We ran revPBE on L12 Ru₃Nb and found that its DOS near E_F (about ±0.4 eV) is 1.116 states/eV per atom.
We ran GGA-PBEsol on a (112̄0) slab of MnSiSb₂ (space group P3m1) (8.1 Å thick) and found that its WF is 4.64 eV.
We ran GGA-PBEsol on a sheet of Ge2PbC3 (under +1.2% of biaxial strain in its plane) and found that its DOS near E_F (about ±0.4 eV) is 0.170 states/eV per atom.
When niobium monophosphide (NbP) (space group I4₁md) is calculated with r²SCAN, the cell volume per atom is 15.9 Å^3/atom.
We ran PBE+D3(BJ) on a Sc_Ti center in MoTiS₂Se₂ (space group P6̄m2) (1 out of 4) and found that its DOS near E_F (about ±0.4 eV) is 0.209 states/eV per atom.
We ran SCC-DFTB (tight binding) on a (0001) slab of 4H hexagonal metallic silver (7.3 Å thick) and found that its DOS near E_F (about ±0.2 eV) is 0.370 states/eV per atom.
We ran mBJ on a Mn_Cr center in magnesiochromite (magnesium chromite) (Mn doping level: 12.5%) (remark: not the ground state) and found that its net spin magnetization integrated over the cell is 25 μB and its maximum site-projected spin moment is 3.590 μB.
When a Fe_Ni center in NiPt₂CoSi₄ (space group Pm) (1 out of 4) is calculated with GGA-PBEsol, the substitution energy is -0.02 eV.
We ran LAK on a vanadium substitutional on Ti in NiCoTiSi₃ (space group R3m) (at a (0001) biaxial strain of -1% (ordered structure's axes), site fraction 1/4) (remark: doubtful) and found that its DOS near E_F (about ±0.4 eV) is 0.299 states/eV per atom.
We ran GGA-PBE on hexagonal perovskite barium vanadium trisulfide and found that its magnetic moment per atom is 0.15 μ_B/atom.
When a two-dimensional (2D) nanosheet of GaIn₃Te₂Se₂ (space group Cm) (1 layer thick) is calculated with LDA (remark: doubtful), the EA is 4.38 eV.
When a (010) slab of orthorhombic platinum monogermanide (9.2 Å thick) is calculated with MACE-MPA-0 (machine-learned potential), the surface energy is 1.05 J/m^2.
We ran PBE+D4 on the (010) surface of Bi3SbS2Te4 (space group Cm) (6.3 Å film) (remark: doubtful: it includes the strain energy of another functional's geometry) and found that its surface energy is 0.59 J/m^2.
We ran GGA-PBEsol on Ga substituting for Zn in ScZnInO4 (space group R3m) (1 in 4) and found that its lattice parameter a is 3.399 Å, its cell length c is 26.47 Å, its mean dopant–neighbour distance over the 4 closest atoms is 1.915 Å and its per-atom volume change ΔV/V_0 is 0.848 %.
When a (010) slab of GeSi₂N₄ (space group P2₁/m) (4.5 Å thick) is calculated with GGA-PBE, the EA is 5.31 eV.
When a neutral Ge_Si center in Ir₄SiGe₃ (space group R3) (32-atom cell, chemical potentials of the pure elements) is calculated with PET-MAD-S 1.6 (machine-learned potential), the ΔE_f is 0.76 eV.
We ran GGA-PBEsol on a (001) slab of NbMnSi₂ (space group P2₁) (9.5 Å thick) and found that its WF is 3.46 eV.
We ran GGA-PBEsol on a (112̄0) slab of SnPb₄Se₄Te (space group R3m) (8.7 Å thick) and found that its surface energy is 0.35 J/m^2.
We ran PET-MAD-S 1.6 (machine-learned potential) on a (100) slab of Mo₂Nb (space group Fmmm) (4.8 Å thick) and found that its surface energy is 3.12 J/m^2.
We ran rev-vdW-DF2 on a sheet of α-GeSe (space group Pnma) (1 layer) and found that its average nearest-neighbor distance is 2.544 Å, its separation of the outermost nuclei along the surface normal is 2.586 Å, its lattice parameter a is 3.953 Å and its cell length b is 4.255 Å.
When a Zn_Cr center in chromic fluoride (CrF₃) (space group R3̄c) (Zn doping level: 25%) is calculated with WC, the calculated widest gap in the density of states around E_F is 1.453 eV and the calculated energy gap between occupied and unoccupied states is 0.000 eV.
When the (110) surface of half-Heusler MnCoSb (space group F-43m) (10.3 Å film) is calculated with GGA-PBE, the DOS near E_F (about ±0.2 eV) is 0.790 states/eV per atom, the degree of spin polarisation around E_F is 55.69 % and the maximum site-projected spin moment is 3.374 μB.
When GeHfO₄ (space group P6₃mc) is calculated with GGA-PBE, the cell volume per atom is 25.7 Å^3/atom. In experiments on GeHfO4 (I41/a), the volume is 10.34 Å³/atom (diffraction).
We ran optB88-vdW on a neutral Ta vacancy in α-Ta2C (space group P-3m1) (27-atom cell, C-rich) (remark: doubtful: it includes the strain energy of another functional's geometry) and found that its ΔE_f is 3.81 eV.
When Be₆P₂BiAs (space group Fmm2) is calculated with GGA-PBE, the E_form is 0.03 eV per atom.
When a neutral S_W center in MoWS₂Te₂ (space group P6̄m2) (supercell of 24 atoms) is calculated with PBE+D3(BJ), the calculated energy gap between occupied and unoccupied states is 0.000 eV.
When GeTiO₄ (space group Pmmm) is calculated with MACE-MPA-0 (machine-learned potential), the G_Hill is 105.5 GPa and the Hill Young's modulus E_H is 266.8 GPa.
When the (11-20) surface of TiMoN2 (space group P-6m2) (5.7 Å film) is calculated with GGA-PBEsol, the WF is 4.04 eV.
When W₂TaTi (space group Cmm2) is calculated with LDA, the incompressibility is 234 GPa.
We ran r²SCAN on a N_O center (4-fold site) in Nb₂LiNaO₆ (space group R3) (1 out of 24) and found that its lattice parameter a is 5.334 Å, its cell length c is 13.91 Å, its mean dopant–neighbour distance over the 4 closest atoms is 2.204 Å and its per-atom volume change ΔV/V_0 is 0.541 %.
We ran GGA-PBEsol on the (0001) surface of C40 NbSi2 (space group P6222) (10.9 Å film) and found that its WF is 4.13 eV. Measurements on NbSi2 (P6222) find a work function of 4.34 eV.
We ran GGA-PBE on magnesium tin nitride (MgSnN₂) (space group R3m) and found that its calculated energy gap between occupied and unoccupied states is 0.000 eV.